When the molybdenum monophosphide (112̄0) surface (P6̄m2) (9.7 Å film) is calculated with DFT-r2SCAN, the D(E) averaged from about 0.2 eV below to about 0.2 eV above EF is 0.822 states/eV per atom.
We ran DFT-PBEsol on P substituting for S in AgCuS (Pnma) (12.5% P) and found that its lattice constant a is 7.961 Å, its b is 3.865 Å, its cell parameter along the c axis is 6.656 Å, its average bond length at the dopant site (5 nearest neighbors) is 2.330 Å and its volume change per atom is 0.519 %.
We ran DFT-PBEsol on the KHg₂ (110) surface (Imma) (6.5 Å film) (remark: doubtful) and found that its workfunction is 2.8 eV.
As measured, CsAlH4 (Pnma) has a = 9.885, b = 6.159, c = 7.918 Å (neutron powder diffraction, on the paper's own axes). We ran DFT-PBE on CsAlH4 (Pnma) and found that its lattice constant a is 10.02 Å, its b is 6.129 Å and its cell parameter along the c axis is 8.004 Å.
When Ca3NP (Pm-3m) is measured, the volume is 21.16 Å³/atom (diffraction). When Ca3NP (Pm-3m) is calculated with DFT-PBE, the mean atomic volume is 21 Å³/atom.
When a vanadium atom occupying a niobium lattice site in NbWSe₃Te (P3m1) (1 in 4) is calculated with PET-OMat-S (machine-learned potential) (remark: doubtful: it includes the strain energy of another functional's geometry), the substitutional energy is 0.3 eV.
When a selenium atom occupying a boron lattice site (site 2 of 4) in WMoB₄ (R3m) (1 in 16) is calculated with DFT-r2SCAN (remark: doubtful: it includes the strain energy of another functional's geometry), the substitutional energy is 4.1 eV.
When Mn3AgN (Pm-3m) is measured, the ordered moment is 3.1 μB (powder, for Mn, 4.2 K, neutron diffraction). When Mn₃AgN (C222) is calculated with DFT-r2SCAN, the D(E) averaged from about 0.4 eV below to about 0.4 eV above EF is 0.504 states/eV per atom and the maximum spin magnetic moment on a single atom is 3.053 μ_B.
When the Hf₃C₂N (001) surface (I4/mmm) (13.7 Å film) is calculated with DFT-r2SCAN, the D(E) averaged from about 0.2 eV below to about 0.2 eV above EF is 0.157 states/eV per atom.
We ran DFT-PBEsol on an indium atom occupying a silicon lattice site (next to 3 Ge, 2 Si and 5 W) in W₃GeSi₅ (Fmm2) (1 in 15) and found that its D(E) averaged from about 0.4 eV below to about 0.4 eV above EF is 0.191 states/eV per atom.
When Ga₃PAs₂ (P3m1) is calculated with DFT (LDA), the mean atomic volume is 22 Å³/atom.
When the hexagonal lanthanum(III) oxide (0001) surface (P3̄m1) (12.1 Å film) is calculated with DFT (LDA) (remark: doubtful: it includes the strain energy of another functional's geometry), the specific surface energy is 0.9 J m⁻².
When a neutral N-on-C antisite (site 1 of 2) in Hf4C3N (R-3m) (32-atom cell, from the pure elements) is calculated with DFT-PBEsol, the E_f is -2.0 eV.
When the TiGeSb (100) surface (P4/nmm) (5.5 Å film) is calculated with SevenNet-0 (machine-learned potential), the specific surface energy is 1.0 J m⁻².
When the (010) surface of SnSiO4 (P21212) (7.4 Å film) is calculated with rigid-ion Morse (force field), the specific surface energy is 1.7 J m⁻².
We ran PET-MAD-S 1.6 (machine-learned potential) on the half-Heusler MgCuBi (110) surface (11.2 Å film) and found that its specific surface energy is 0.7 J m⁻².